Computed values

compound, symmetry, case, experimental value, method, remark, result
Sb2Te2SeS, "P-1, No. 2", -, -, GGA-PBEsol, -, cell volume per atom 28.7 Å3/atom
CsY2TlSe4, P-6m2, -, -, GGA-PBEsol, -, conduction-band effective mass 0.63 m₀
BaFe2C2, "I4/mmm, No. 139", +3% (001) biaxial strain, -, MN12-SX, -, calculated energy band gap 0.00 eV
Ti2CAs, "R3m, No. 160", -, -, PET-MAD-S 1.6 (machine-learned potential), -, G_VRH 105.4 GPa; E_Hill 258.5 GPa; elastic constant C11 265.2 GPa; elastic constant C12 84.04 GPa; elastic constant C13 112.1 GPa; elastic constant C33 274.8 GPa
Ru4PtAl5, "P4/mmm, No. 123", in the unit cell of Co4PtAl5, -, r2SCAN meta-GGA, -, ⟨dNN⟩ 2.471 Å; average distance from the Ru site to its 8 nearest neighbors 2.474 Å
ZnSnBi2, I-42d, -0.75% uniaxial strain along [001], -, DFT-LDA, -, density of states within about 0.2 eV of the Fermi energy 0.115 states/eV per atom; E_strained − E_unstrained 0.210 meV atom⁻¹; uniaxial tensile stress (negative in compression) -0.275 GPa
Ba5Sb2OTe, P4/mmm, -, -, GGA-PBEsol, without LO-TO splitting, highest-frequency Γ mode without LO–TO splitting 227 cm⁻¹
GePb2C2Sn, I-4m2, -, -, r2SCAN meta-GGA, -, cell volume per atom 22.0 Å3/atom
Sc2GaAl2N5, R3m, -, -, r2SCAN meta-GGA, -, minimum optical phonon frequency ω_min at the Γ point (imaginary modes negative) 114.4 cm⁻¹; in-plane (⊥ c) lattice thermal conductivity at 300 K 10.86 W/(m·K)
RbTlSn2Cl6, "R3, No. 146", -, -, r2SCAN meta-GGA, doubtful: it relaxed to a cell whose proportions differ from the given one's by over 8%, conduction-band effective mass 1.04 m₀
HfZrGe2O8, "Cm, No. 8", 5 GPa, -, SevenNet-l3i5 (machine-learned potential), -, cell volume per atom 12.3 Å3/atom
cubic perovskite BaZrO3, -, -, volume 14.73 Å³/atom (diffraction), optPBE-vdW, -, cell volume per atom 15.2 Å3/atom